{"compound": "Cd3Zn3SeTe5", "space_group": "P2/m", "system": "external pressure of 6 GPa", "method": "r²SCAN", "lattice constant a [Å]": 6.993, "b [Å]": 4.006, "lattice parameter c [Å]": 9.883, "crystallographic density D_x [g/cm3]": 7.501, "mean NN distance [Å]": 2.763, "shortest Zn nearest-neighbour distance [Å]": 2.705}
{"compound": "Co3PdNi2", "space_group": "Amm2", "method": "GGA-PBEsol", "lattice constant a [Å]": 4.057, "b [Å]": 2.526, "lattice parameter c [Å]": 13.14, "crystallographic density D_x [g/cm3]": 9.883, "mean NN distance [Å]": 2.447}
{"compound": "Ni7Ge4", "space_group": "Imm2", "method": "r²SCAN", "lattice constant a [Å]": 3.915, "b [Å]": 9.960, "lattice parameter c [Å]": 6.794, "crystallographic density D_x [g/cm3]": 8.793, "mean NN distance [Å]": 2.359}
{"compound": "Zr4TiMg5", "space_group": "P4/mmm", "system": "biaxially strained by -1% in the (001) plane", "method": "r²SCAN", "lattice constant a [Å]": 3.446, "lattice parameter c [Å]": 17.76, "crystallographic density D_x [g/cm3]": 4.206, "mean NN distance [Å]": 3.001, "shortest Ti nearest-neighbour distance [Å]": 2.920, "d_max from Ti to its first coordination shell [Å]": 2.920}
{"compound": "CoPd5", "space_group": "Cmmm", "method": "GGA-PBEsol", "lattice constant a [Å]": 3.808, "b [Å]": 11.48, "lattice parameter c [Å]": 3.840, "crystallographic density D_x [g/cm3]": 11.69, "mean NN distance [Å]": 2.668}
{"compound": "Sn7Si2C3", "space_group": "P3m1", "system": "external pressure of 2 GPa", "method": "r²SCAN", "lattice constant a [Å]": 3.281, "lattice parameter c [Å]": 26.59, "crystallographic density D_x [g/cm3]": 6.185, "mean NN distance [Å]": 2.341, "shortest Sn nearest-neighbour distance [Å]": 2.092, "d_max from Sn to its first coordination shell [Å]": 3.703}
{"compound": "PbHgTe2", "space_group": "C2/m", "method": "r²SCAN", "lattice constant a [Å]": 14.84, "b [Å]": 4.473, "lattice parameter c [Å]": 7.696, "crystallographic density D_x [g/cm3]": 8.735, "mean NN distance [Å]": 3.121, "angle β between the conventional lattice vectors a and c [degrees]": 99.29}
{"compound": "ZrVS2Se2", "space_group": "P-3m1", "system": "biaxially strained by +1% in the (0001) plane", "method": "rev-vdW-DF2", "lattice constant a [Å]": 3.563, "lattice parameter c [Å]": 11.72, "crystallographic density D_x [g/cm3]": 4.692, "mean NN distance [Å]": 2.541, "shortest Zr nearest-neighbour distance [Å]": 2.550, "d_max from Zr to its first coordination shell [Å]": 2.550}
{"compound": "MnCuZn6", "space_group": "P4/mmm", "method": "GGA-PBEsol", "lattice constant a [Å]": 3.881, "lattice parameter c [Å]": 6.998, "crystallographic density D_x [g/cm3]": 8.046, "mean NN distance [Å]": 2.607, "shortest Zn nearest-neighbour distance [Å]": 2.601, "d_max from Zn to its first coordination shell [Å]": 2.744}
{"compound": "C10H10O4S2", "space_group": "P-1", "system": "external pressure of 8 GPa", "experiment": "C10H10O4S2 (P-1): a = 5.563, b = 6.931, c = 7.617 Å (single crystal, 296 K, single-crystal X-ray diffraction, on the paper's own axes)", "method": "HSE06+D3", "lattice constant a [Å]": 4.895, "b [Å]": 6.390, "lattice parameter c [Å]": 6.800, "crystallographic density D_x [g/cm3]": 2.117, "mean NN distance [Å]": 1.169, "shortest H nearest-neighbour distance [Å]": 1.028}
{"compound": "Ag8In3Sn", "space_group": "R3m", "system": "+3% strain applied along the [0001] axis", "method": "r²SCAN", "lattice constant a [Å]": 5.508, "lattice parameter c [Å]": 27.92, "crystallographic density D_x [g/cm3]": 9.005, "mean NN distance [Å]": 2.917, "shortest In nearest-neighbour distance [Å]": 3.216, "d_max from In to its first coordination shell [Å]": 3.488}
{"compound": "Ba3ZnAs2O", "space_group": "P4/mmm", "system": "external pressure of 0.5 GPa", "method": "r²SCAN", "lattice constant a [Å]": 4.640, "lattice parameter c [Å]": 10.66, "crystallographic density D_x [g/cm3]": 4.652, "mean NN distance [Å]": 2.523, "shortest As nearest-neighbour distance [Å]": 2.270, "d_max from As to its first coordination shell [Å]": 2.270}
{"compound": "potassium niobium oxide", "space_group": "Pm-3m", "experiment": "a = 4.007 Å (cubic perovskite), density = 4.634 g/cm³ (cubic perovskite, calculated from crystal structure)", "method": "HSE06", "lattice constant a [Å]": 3.981, "crystallographic density D_x [g/cm3]": 4.737, "mean NN distance [Å]": 2.155, "shortest K nearest-neighbour distance [Å]": 2.815, "d_max from K to its first coordination shell [Å]": 2.815}
{"compound": "Fe4NiGa2", "space_group": "R-3m", "system": "biaxially strained by +1.5% in the (0001) plane", "method": "GGA-PBEsol", "lattice constant a [Å]": 4.066, "lattice parameter c [Å]": 17.41, "crystallographic density D_x [g/cm3]": 8.427, "mean NN distance [Å]": 2.425, "shortest Fe nearest-neighbour distance [Å]": 2.350, "d_max from Fe to its first coordination shell [Å]": 2.914}
{"compound": "vanadium dioxide", "space_group": "Cmcm", "system": "biaxially strained by +1.5% in the (001) plane", "experiment": "unstrained VO2 (monoclinic, P21/c): density = 4.65 g/cm³ (X-ray density)", "method": "r²SCAN", "lattice constant a [Å]": 5.694, "b [Å]": 8.406, "lattice parameter c [Å]": 5.968, "crystallographic density D_x [g/cm3]": 3.857, "mean NN distance [Å]": 1.768, "shortest V nearest-neighbour distance [Å]": 1.664}
{"compound": "VMo3S7Se", "space_group": "Cm", "system": "-2% strain applied along the [001] axis", "method": "r²SCAN+D3(BJ)", "lattice constant a [Å]": 25.11, "b [Å]": 3.203, "lattice parameter c [Å]": 5.415, "crystallographic density D_x [g/cm3]": 5.013, "mean NN distance [Å]": 2.375, "shortest Se nearest-neighbour distance [Å]": 2.505}